{"formula": "ordered Ta0.5Nb0.5N", "sg": "Pmm2, #25", "xc": "SCAN", "mean atomic volume [Å3/atom]": 10.7}
{"formula": "Ti2CaBaO6", "sg": "R3m, #160", "xc": "rigid-ion Morse (force field)", "remark": "doubtful", "mean atomic volume [Å3/atom]": 12.2}
{"formula": "WC-type WN", "case": "(0001) in-plane biaxial strain of -3%", "xc": "DFT-PBEsol", "mean atomic volume [Å3/atom]": 9.7, "measured": "unstrained WN (P-6m2): volume = 10.23 Å³/atom (diffraction)"}
{"formula": "6H-ZnS", "xc": "Stillinger-Weber (force field)", "mean atomic volume [Å3/atom]": 19.7, "measured": "ZnS (4-layer polytype, P63mc): volume = 19.81 Å³/atom (diffraction)"}
{"formula": "PtTaSe4", "sg": "C2/m, #12", "case": "at 4 GPa", "xc": "DFT (LDA)", "mean atomic volume [Å3/atom]": 19.8}
{"formula": "Ga2Pd2Ce", "sg": "P4/nmm, #129", "case": "(110) in-plane biaxial strain of +1.5%", "xc": "DFT-r2SCAN", "mean atomic volume [Å3/atom]": 19.0}
{"formula": "BiKO2", "sg": "R-3m, #166", "case": "at 15 GPa", "xc": "DFT-PBEsol", "mean atomic volume [Å3/atom]": 15.2, "measured": "BiKO2 (C2/c) at ambient pressure: volume = 18.92 Å³/atom (diffraction)"}
{"formula": "Sc12MnCoTe4", "sg": "P-62m", "case": "+2.25% biaxial strain in the (0001) plane", "xc": "DFT-PBEsol", "mean atomic volume [Å3/atom]": 21.5}
{"formula": "SnGeSeTe", "sg": "Amm2, #38", "xc": "DFT-PBE", "mean atomic volume [Å3/atom]": 28.7}
{"formula": "Co2Ni5", "sg": "Immm", "case": "+1% uniaxial strain along [100]", "xc": "PET-OMat-S (machine-learned potential)", "mean atomic volume [Å3/atom]": 10.8}
{"formula": "ordered NbAs0.25P0.75", "sg": "C2, #5", "case": "(010) in-plane biaxial strain of +1.5%", "xc": "DFT-PBEsol", "mean atomic volume [Å3/atom]": 16.2}
{"formula": "Li4NbAg3O8", "sg": "C2/m", "xc": "revPBE", "mean atomic volume [Å3/atom]": 11.8}
{"formula": "CdSn2MgO4", "sg": "Pm, #6", "xc": "DFT-PBE", "mean atomic volume [Å3/atom]": 18.1}
{"formula": "Sn4ZnSe5", "sg": "I4/mmm", "xc": "PET-OMAD-S (machine-learned potential)", "mean atomic volume [Å3/atom]": 25.0}
{"formula": "GaP", "xc": "PW91", "mean atomic volume [Å3/atom]": 21.2, "measured": "volume = 20.24 Å³/atom (diffraction)"}
{"formula": "alpha-MoSi2", "case": "(110) in-plane biaxial strain of +1.5%", "xc": "MACE-MPA-0 (machine-learned potential)", "mean atomic volume [Å3/atom]": 13.9, "measured": "unstrained MoSi2 (I4/mmm): volume = 13.42 Å³/atom (diffraction)"}